Crystal, Symmetry, Functional, Remark, Volume [Å^3/atom], lab value
Ba2RhAgN, P4/mmm, DFT-LDA, -, 23.5, -
rhombohedral V3PO7, R3m, HSE06 hybrid DFT, -, 11.6, -
hexagonal IrCo5, P-62m, DFT (PBEsol), -, 11.1, -
monoclinic Na6H2Cl3F, Cm, HSE06 hybrid DFT, -, 18.4, -
tetragonal FrNaTe, P4/nmm, HSE06 hybrid DFT, -, 41.9, -
tetragonal UPd2Ge2, I4/mmm, MACE-MPA-0 (machine-learned potential), not the ground state, 18.4, -
Ga5N2P3, Imm2, MACE-MPA-0 (machine-learned potential), -, 16.8, -
tetragonal Ti3Fe2Cu, P4/mmm, DFT-LDA, -, 12.5, -
tetragonal Ag3Te, I4/mmm, r2SCAN meta-GGA, -, 20.8, -
CuInSn, P42/mmc, MACE-MPA-0 (machine-learned potential), -, 22.6, -
orthorhombic Ta4Nb2Mo, Cmmm, HSE12s+SOC, -, 18.0, -
CdZn3Se2Te2, Cm, DFT (PBEsol), -, 26.5, -
monoclinic FeCo3Ni2, C2/m, MEAM (force field), -, 11.2, -
orthorhombic Cd3HgSe4, Pmc21, DFT (PBEsol), -, 28.3, -
orthorhombic Rb2MgClBr3, Immm, DFT (PBEsol), -, 31.8, -
monoclinic Ca3N2, C2/m, PET-OMAD-S (machine-learned potential), -, 16.8, -
rhombohedral AgSb2Te4, R-3m, rVV10, -, 31.3, -
monoclinic Al6SbPAs4, Cm, GFN1-xTB (tight binding), -, 22.1, -
TiNiP, Pnma, DFT (PBEsol), -, 12.1, -
trigonal BaSr2Fe3O9, P-3m1, r2SCAN meta-GGA, -, 11.6, -
Fe2Co5, C2/m, DFT (PBEsol), -, 10.5, -
rhombohedral RuPt2Au, R-3m, r2SCAN meta-GGA, -, 15.4, -
tetragonal NbMo8, I4/mmm, PET-OMAD-S (machine-learned potential), -, 15.5, -
tetragonal MgZnGeSiAs4, I-4, r2SCAN meta-GGA, -, 23.0, -
tetragonal Sr4Zn4Bi3AsF4, I4mm, DFT (PBEsol), -, 21.3, -
monoclinic MnPt4Fe2Co3, P2/m, PET-OMat-S (machine-learned potential), -, 13.4, -
monoclinic Co8Pt3, C2/m, DFT (PBEsol), -, 11.8, -
triclinic RbSbS2, P-1, r2SCAN meta-GGA, -, 30.5, RbSbS2 (P1): volume = 29.52 Å³/atom (diffraction)
monoclinic Mg2Co3CuO6, Pm, PET-OMat-S (machine-learned potential), not the ground state, 9.9, -
orthorhombic WIrCo2, Cmcm, r2SCAN meta-GGA, -, 12.6, -
YRhZn4, F-43m, DFT (PBEsol), -, 15.1, -
orthorhombic In4GaAs4Sb, Imm2, DFT (PBEsol), -, 28.3, -